{"compound": "WSiGe", "space_group": "No. 59", "system": "zirconium substituting for tungsten (Zr_W) (next to 4 Ge and 6 Si), dopant: Zr, 25%", "method": "DFT (r2SCAN)", "electronic DOS in a window of about ±0.4 eV centered on the Fermi energy [states/eV per atom]": 0.231}
{"compound": "ordered W₀.₅Mo₀.₅Ge₀.₅Si₁.₅", "space_group": "No. 99", "system": "neutral vacancy on the silicon sublattice (V_Si) (next to 1 Ge, 4 Mo, 4 Si and 1 W), supercell of 24 atoms", "method": "DFT (PBEsol)", "electronic DOS in a window of about ±0.4 eV centered on the Fermi energy [states/eV per atom]": 0.359}
{"compound": "AuSn2In2", "space_group": "C222", "system": "As substituting for In (site 2 of 2), 8.33% As", "method": "DFT (LDA)", "electronic DOS in a window of about ±0.4 eV centered on the Fermi energy [states/eV per atom]": 0.419}
{"compound": "ordered W₀.₂₅Mo₀.₇₅", "space_group": "No. 65", "method": "DFT (PBE)", "electronic DOS in a window of about ±0.4 eV centered on the Fermi energy [states/eV per atom]": 0.621}
{"compound": "MoNb₂TiSi₈", "space_group": "No. 21", "system": "bismuth substituting for silicon (Bi_Si) (next to 1 Mo, 2 Nb, 9 Si and 2 Ti), dopant: Bi, 12.5%", "method": "DFT (PBEsol)", "electronic DOS in a window of about ±0.4 eV centered on the Fermi energy [states/eV per atom]": 0.405}
{"compound": "Ga₃Lu", "space_group": "No. 221", "method": "DFT (r2SCAN)", "remark": "doubtful", "electronic DOS in a window of about ±0.4 eV centered on the Fermi energy [states/eV per atom]": 0.291}
{"compound": "MoSiC₂", "space_group": "No. 156", "system": "antimony substituting for silicon (Sb_Si) (site 3 of 3), substituted fraction x = 1/12", "method": "RPBE", "electronic DOS in a window of about ±0.4 eV centered on the Fermi energy [states/eV per atom]": 0.414}
{"compound": "HgBa", "space_group": "No. 221", "system": "neutral vacancy on the barium sublattice (V_Ba), supercell of 32 atoms", "method": "vdW-DF2", "electronic DOS in a window of about ±0.4 eV centered on the Fermi energy [states/eV per atom]": 0.737}
{"compound": "CrB", "space_group": "Cmcm", "system": "O substituting for B, 1 in 12", "method": "DFT (PBE)", "electronic DOS in a window of about ±0.4 eV centered on the Fermi energy [states/eV per atom]": 0.672}
{"compound": "Ga₃PSb₂", "space_group": "No. 156", "system": "neutral vacancy on the phosphorus sublattice (V_P), supercell of 24 atoms", "method": "DFT (PBE)", "electronic DOS in a window of about ±0.4 eV centered on the Fermi energy [states/eV per atom]": 0.268}
{"compound": "Co4SiGe", "space_group": "Pmc21", "system": "Fe substituting for Co (next to 8 Co, 3 Ge and 2 Si), 12.5% Fe", "method": "DFT (LDA)", "electronic DOS in a window of about ±0.4 eV centered on the Fermi energy [states/eV per atom]": 1.081, "spin polarisation near the Fermi level [%]": -10.65, "net spin magnetic moment per cell [μ_B]": 2.403, "largest on-site spin moment [μ_B]": 0.972}
{"compound": "Al₃Cu₂", "space_group": "No. 164", "system": "mercury substituting for aluminum (Hg_Al) (11-fold site), doped at 1 in 27, biaxially strained by +1.6% in the (0001) plane", "method": "DFT (LDA)", "electronic DOS in a window of about ±0.4 eV centered on the Fermi energy [states/eV per atom]": 0.289}
{"compound": "AlNaTe₂", "space_group": "No. 38", "method": "DFT (LDA)", "electronic DOS in a window of about ±0.4 eV centered on the Fermi energy [states/eV per atom]": 0.354}
{"compound": "ordered Hf₀.₅Zr₀.₅W₀.₅Mo₁.₅", "space_group": "No. 160", "method": "DFT (r2SCAN)", "electronic DOS in a window of about ±0.4 eV centered on the Fermi energy [states/eV per atom]": 0.500}
{"compound": "Ta₄GaSe₈", "space_group": "No. 216", "system": "neutral vacancy on the selenium sublattice (V_Se) (3-fold site), supercell of 26 atoms", "method": "DFT (PBE)", "electronic DOS in a window of about ±0.4 eV centered on the Fermi energy [states/eV per atom]": 0.359}
{"compound": "Zn₃Li", "space_group": "No. 194", "system": "silver substituting for zinc (Ag_Zn), dopant: Ag, 16.7%", "method": "DFT (PBEsol)", "electronic DOS in a window of about ±0.4 eV centered on the Fermi energy [states/eV per atom]": 0.267}
{"compound": "AlZrHf", "space_group": "No. 46", "system": "tungsten substituting for zirconium (W_Zr), dopant: W, 25%", "method": "DFT (PBEsol)", "electronic DOS in a window of about ±0.4 eV centered on the Fermi energy [states/eV per atom]": 0.762}
{"compound": "Al₂Zr₅C₃", "space_group": "No. 166", "system": "neutral vacancy on the aluminum sublattice (V_Al), supercell of 30 atoms", "method": "DFT (PBE)", "electronic DOS in a window of about ±0.4 eV centered on the Fermi energy [states/eV per atom]": 0.417}
{"compound": "WNbSe₄", "space_group": "No. 187", "system": "scandium substituting for tungsten (Sc_W), substituted fraction x = 1/4", "method": "GFN1-xTB (tight binding)", "electronic DOS in a window of about ±0.4 eV centered on the Fermi energy [states/eV per atom]": 0.896}
{"compound": "Ru2Cl3Br3", "space_group": "Amm2", "system": "Pt substituting for Ru, 1 in 8", "method": "DFT (r2SCAN)", "remark": "doubtful", "electronic DOS in a window of about ±0.4 eV centered on the Fermi energy [states/eV per atom]": 0.517}
{"compound": "Cu₂SrSb₂", "space_group": "No. 67", "method": "DFT (PBE)", "electronic DOS in a window of about ±0.4 eV centered on the Fermi energy [states/eV per atom]": 0.283}
{"compound": "InPtY", "space_group": "No. 157", "method": "DFT (r2SCAN)", "electronic DOS in a window of about ±0.4 eV centered on the Fermi energy [states/eV per atom]": 0.585}
{"compound": "Ti₂ZrHf₃N₆", "space_group": "No. 2", "system": "neutral vacancy on the nitrogen sublattice (V_N) (next to 3 Hf, 1 Ti and 2 Zr), supercell of 24 atoms", "method": "DFT (r2SCAN)", "electronic DOS in a window of about ±0.4 eV centered on the Fermi energy [states/eV per atom]": 0.373}
{"compound": "2H-barium cobaltite", "method": "DFT (r2SCAN)", "electronic DOS in a window of about ±0.4 eV centered on the Fermi energy [states/eV per atom]": 0.377, "spin polarisation near the Fermi level [%]": -93.63, "largest on-site spin moment [μ_B]": 0.798, "measured": "ordered moment 0.53 μB (hexagonal, chains of face-sharing CoO6 octahedra, for Co, neutron powder diffraction)"}
{"compound": "SrCd", "space_group": "Pm-3m", "method": "PBE+D3(BJ)", "electronic DOS in a window of about ±0.4 eV centered on the Fermi energy [states/eV per atom]": 0.721}
{"compound": "ordered Hf₀.₅Zr₀.₅CuSi₂", "space_group": "No. 99", "system": "neutral silicon antisite on the copper site (Si_Cu), supercell of 32 atoms", "method": "DFT (PBE)", "electronic DOS in a window of about ±0.4 eV centered on the Fermi energy [states/eV per atom]": 0.234}
{"compound": "AlBNSb", "space_group": "R3m", "system": "Zn substituting for Al, 25% Zn", "method": "TPSS", "remark": "doubtful", "electronic DOS in a window of about ±0.4 eV centered on the Fermi energy [states/eV per atom]": 0.111}
{"compound": "ordered Hf₀.₅Ti₀.₅Si", "space_group": "No. 11", "system": "neutral vacancy on the titanium sublattice (V_Ti), supercell of 32 atoms", "method": "DFT (PBE)", "electronic DOS in a window of about ±0.4 eV centered on the Fermi energy [states/eV per atom]": 0.442}
{"compound": "NbHf₅C₂N₄", "space_group": "No. 164", "method": "DFT (PBEsol)", "electronic DOS in a window of about ±0.4 eV centered on the Fermi energy [states/eV per atom]": 0.289}
{"compound": "ThCu2", "space_group": "P6/mmm", "system": "neutral Ar interstitial, 36-atom cell", "method": "DFT (r2SCAN)", "electronic DOS in a window of about ±0.4 eV centered on the Fermi energy [states/eV per atom]": 0.660}
{"compound": "PdNb2O3S3", "space_group": "Cm", "system": "neutral O interstitial, 27-atom cell", "method": "PBE+D3(BJ)", "electronic DOS in a window of about ±0.4 eV centered on the Fermi energy [states/eV per atom]": 0.130}
{"compound": "R8 Ge", "space_group": "R-3", "system": "Sn substituting for Ge (site 1 of 2), 12.5% Sn", "method": "DFT (PBEsol)", "remark": "doubtful: the cells may differ in a second way, such as a distortion that only some of them made, so their differences needn't come from the stated change", "electronic DOS in a window of about ±0.4 eV centered on the Fermi energy [states/eV per atom]": 0.247}